Calculated properties

Within DFT (r2SCAN), Hf$_{2}$Ni$_{6}$Al$_{5}$ (space group #200) is found to have a V/N of 13.3 Å3/atom.

BiCu$_{3}$Fe$_{4}$O$_{12}$ (space group #148) was studied in DFT (r2SCAN), where its V/N equals 9.9 Å3/atom.

Within vdW-DF-cx, lead dioxide (space group #164) is found to have a V/N of 14.8 Å3/atom. Measurements on PbO2 (P42/mnm) find a volume of 13.88 Å³/atom (diffraction).

Within r2SCAN+rVV10, YBiCo2Se5 (space group P21/m) is found to have a V/N of 25.1 Å3/atom.

Within r2SCAN+rVV10, V$_{3}$Te$_{2}$Se (space group #194) is found to have a V/N of 21.2 Å3/atom.

Ag2InAlO4 (space group Pc) was studied in DFT (r2SCAN), where its V/N equals 14.4 Å3/atom.

InMo3N5 (space group P63/mmc) was studied in DFT (r2SCAN), where its V/N equals 11.0 Å3/atom.

Within DFT-PBEsol, niobium dioxide (space group #81) is found to have a V/N of 15.1 Å3/atom. Measurements on NbO2 (I41/a) find a volume of 11.72 Å³/atom (diffraction).

Zn$_{3}$BN$_{3}$ (space group #176) was studied in DFT (r2SCAN), where its V/N equals 11.8 Å3/atom.

Within r2SCAN+U, BiVO$_{3}$ (space group #9) is found to have a V/N of 12.4 Å3/atom.

Within r2SCAN+rVV10, Bi$_{4}$Fe$_{2}$O$_{9}$ (space group #1) is found to have a V/N of 15.6 Å3/atom.

Fe3V2O8 (space group Cmc21) was studied in r2SCAN+U, where its V/N equals 10.8 Å3/atom.

CoFe$_{3}$Sc$_{3}$SnO$_{12}$ (space group #186) was studied in r2SCAN+U, where its V/N equals 11.3 Å3/atom.

Within r2SCAN+U, YMoO$_{3}$ (space group #62) is found to have a V/N of 12.4 Å3/atom.

CeNi (space group #227) (without spin polarization) was studied in DFT (r2SCAN), where its V/N equals 19.0 Å3/atom.

Within r2SCAN+rVV10, Cr$_{2}$GeTe$_{3}$ (space group #11) is found to have a V/N of 24.6 Å3/atom.